First-principles data

formula	symmetry	method	remark	E_form [eV/atom]	measured
orthorhombic BaSr2S3	Immm, orthorhombic	DFT (r2SCAN)	-	-2.24	-
KH4WNS4	I-4	r2SCAN+D3(BJ)	-	-0.69	-
orthorhombic BaGe2O3	Imma, orthorhombic	DFT (r2SCAN)	-	-1.96	-
orthorhombic STe2	Fmmm, orthorhombic	rVV10	-	0.15	-
ReSn4	I4/mmm	hybrid DFT (HSE06)	-	0.23	-
tetragonal platinum monogermanide	P4/nmm, tetragonal	hybrid DFT (HSE06)	-	-0.52	PtGe (Pnma): formation enthalpy -90.79 kJ/mol, or -0.4705 eV/atom (direct synthesis calorimetry)
BaGeF6	R-3m	DFT (PBEsol)	-	-3.13	-
cubic LiNi2Si	Fm-3m, cubic	DFT (PBEsol)	-	-0.54	-
monoclinic RbVOBr4	C2, monoclinic	SOGGA	-	-1.43	-
orthorhombic V5Ag	Cmmm, orthorhombic	PET-OMAD-S (machine-learned potential)	-	0.15	-
rhombohedral TiV5C3	R3, rhombohedral	DFT (PBEsol)	-	-0.55	-
In4NPAs2	Amm2	DFT (PBEsol)	-	-0.01	-
CsAuSe2O8	P-1	DFT (PBEsol)	-	-0.77	-
BeZn3TeS3	R3m	GAM	-	-0.44	-
rhombohedral Hg6MgS2Se5	R3m, rhombohedral	vdW-DF2	-	-0.21	-
hexagonal HfAl2	P6/mmm, hexagonal	PET-OMat-S (machine-learned potential)	-	-0.34	-
tetragonal SbTeO	I4/mmm, tetragonal	hybrid DFT (HSE06)	-	-0.45	-
trigonal MgHg2Zn5S8	P3m1, trigonal	DFT (PBEsol)	-	-0.72	-
rhombohedral In3Al2As4Sb	R3m, rhombohedral	DFT (r2SCAN)	-	-0.40	-
hexagonal Y2Cu2Te	P-6m2, hexagonal	DFT (r2SCAN)	-	-0.80	-
rhombohedral MgAl2SiO6	R-3, rhombohedral	hybrid DFT (HSE06)	doubtful: it includes the strain energy of another functional's geometry	-2.88	-
tetragonal Cs2BaH4	I4/mmm, tetragonal	WC	-	-0.42	-
trigonal MgGeTeO6	P312, trigonal	hybrid DFT (HSE06)	doubtful: it includes the strain energy of another functional's geometry	-1.65	-
LuCoZn	Imma	hybrid DFT (HSE06)	-	0.00	-